Computed values

## Zr3Si3N8 (R-3m), +1.5% uniaxial strain along [11-20]
PET-OMAD-S (machine-learned potential) results
volume: 10.9 Å³ per atom

## HgCaH3 (R3c, no. 161)
PET-MAD-S 1.6 (machine-learned potential) results
volume: 14.0 Å³ per atom

## TaZr2HfSi4 (Pmm2, no. 25)
DFT (PBEsol) results
volume: 17.0 Å³ per atom

## FeAl3 (Pm-3m, no. 221), biaxially strained by -1.2% in the (110) plane
MEAM (force field) results
volume: 14.4 Å³ per atom

## InAlN2 (R-3m)
DFT (PBE) results
volume: 10.7 Å³ per atom

## Mg2Cl3Br (P-6m2)
PET-OMAD-S+D3(BJ) (machine-learned potential) results
volume: 25.6 Å³ per atom

## Pb2BiTaO6 (Amm2)
DFT (PBEsol) results
volume: 16.6 Å³ per atom

## NaCl-type NbC
r2SCAN meta-GGA results
volume: 11.2 Å³ per atom
experimental value: volume 11.16 Å³/atom (diffraction)

## Bi2MnCr (P-3m1, no. 164)
PET-OMat-S (machine-learned potential) results
volume: 23.3 Å³ per atom

## Cd5SeTe4 (I-4, no. 82), +4.5% strain applied along the [110] axis
DFT-LDA results
volume: 32.5 Å³ per atom

## monoclinic HfO2 (P21/c), -1.2% biaxial strain in the (001) plane
DFT (PBEsol) results
volume: 11.1 Å³ per atom
experimental value: unstrained HfO2 (P21/c): volume 11.53 Å³/atom (diffraction)

## Na2Mg3P2S (P4/mmm, no. 123)
DFT (PBEsol) results
volume: 18.8 Å³ per atom

## delafossite InCuO2 (R-3m, no. 166)
PET-OMat-S+D3(BJ) (machine-learned potential) results
volume: 13.9 Å³ per atom
experimental value: volume 13.60 Å³/atom (diffraction)

## ScCr3ZnO8 (P63mc)
PBE+U results
volume: 11.2 Å³ per atom

## LiSbS2 (Pmmm, no. 47)
DFT-LDA results
volume: 21.7 Å³ per atom

## KI (Fm-3m), -1.5% uniaxial strain along [110]
PET-MAD-S 1.6 (machine-learned potential) results
volume: 44.1 Å³ per atom
experimental value: unstrained KI (Fm-3m): volume 43.78 Å³/atom (diffraction)